Computed values

Formula & Symmetry & System & Functional & Remark & Result & experiment \\
\hline
fluorite-type cobalt disilicide & - & -2.25% isotropic strain within the (110) plane & vdW-DF2 & - & density of states within about 0.2 eV of the Fermi energy 0.382 states/eV per atom; Fermi velocity averaged over the Fermi surface 6.795 10⁵ m/s; E$_{strained}$ − E$_{unstrained}$ 11.76 meV per atom; average in-plane stress (tensile positive) -6.335 GPa & - \\
HfSnS$_{4}$ & P3m1 & (0001) biaxial strain, ε$_{∥}$ = +2%, ε$_{⊥}$ = 0 & PBE+D3(BJ) & - & mean nearest-neighbour distance 2.578 Å; minimum first-shell distance around Hf 2.564 Å; longest Hf bond length in the first coordination shell 2.565 Å & - \\
MnAuAl4 & I422 & - & SCAN & - & density of states within about 0.2 eV of the Fermi energy 0.361 states/eV per atom; max. atomic spin moment m$_{s}$ 2.641 μ_B & - \\
Cd$_{2}$HgS$_{2}$Se & P3m1 & - & GGA-PBEsol & doubtful: it includes the strain energy of another functional's geometry & enthalpy of formation -0.45 eV per atom & - \\
La3Si2 & P4/mbm & -1% biaxial strain in the (110) plane & GGA-PBE & - & density of states within about 0.2 eV of the Fermi energy 1.102 states/eV per atom; E$_{strained}$ − E$_{unstrained}$ 1.200 meV per atom; average in-plane stress (tensile positive) -0.772 GPa & - \\
Cd$_{7}$Sn & P4/mmm & [001], [100] shear strain component = +3% & r²SCAN & - & mean nearest-neighbour distance 3.103 Å; minimum first-shell distance around Sn 3.162 Å; longest Sn bond length in the first coordination shell 3.304 Å & - \\
K$_{2}$Tl$_{3}$FeO$_{4}$ & Ibam & - & r²SCAN & - & max. atomic spin moment m$_{s}$ 3.880 μ_B & - \\
WC-type vanadium nitride & P-6m2 & - & GGA-PBEsol & doubtful & density of states within about 0.2 eV of the Fermi energy 0.147 states/eV per atom & - \\
YS & Fm-3m & on the lattice of LaS & r²SCAN & - & density of states within about 0.2 eV of the Fermi energy 0.574 states/eV per atom; Fermi velocity averaged over the Fermi surface 7.212 10⁵ m/s & - \\
K$_{2}$Sr$_{2}$Si$_{2}$O$_{7}$ & P-3 & - & GGA-PBE & - & enthalpy of formation -2.54 eV per atom & - \\
ScGa$_{4}$Al$_{3}$N$_{8}$ & Pm & uniaxial strain ε = -1% along [100] & r²SCAN & - & lattice parameter along the a axis 5.471 Å; unit-cell parameter b 3.202 Å; cell length c 10.37 Å; density ρ 4.724 g/cm^3; mean nearest-neighbour distance 1.919 Å; minimum first-shell distance around Sc 2.013 Å & - \\
LuYCu$_{6}$ & R-3m & - & MACE-MPA-0 (machine-learned potential) & - & VRH shear modulus G 28.55 GPa; E$_{Hill}$ 76.48 GPa; elastic stiffness coefficient c$_{11}$ 150.3 GPa; elastic stiffness coefficient c$_{12}$ 71.14 GPa; elastic stiffness coefficient c$_{13}$ 53.06 GPa; elastic stiffness coefficient c$_{33}$ 90.60 GPa & - \\
InAl$_{2}$Sb$_{2}$As & P3m1 & - & optB88-vdW & - & enthalpy of formation -0.23 eV per atom & - \\
indium nitride & - & (0001) biaxial strain, ε$_{∥}$ = +2.4%, ε$_{⊥}$ = 0 & GGA-PBEsol & doubtful: so small a gap may close between the k-points & computed energy gap 0.02 eV & unstrained InN (P63mc): band gap = 0.7 eV (photoluminescence) \\
La2FeSnS6 & Fm-3m & - & GGA-PBEsol & - & atomic volume 20.8 Å³ per atom & - \\
Sr2HfZrO6 & P4/mbm & - & GGA-PBEsol & - & average electron effective mass 0.67 m₀ & - \\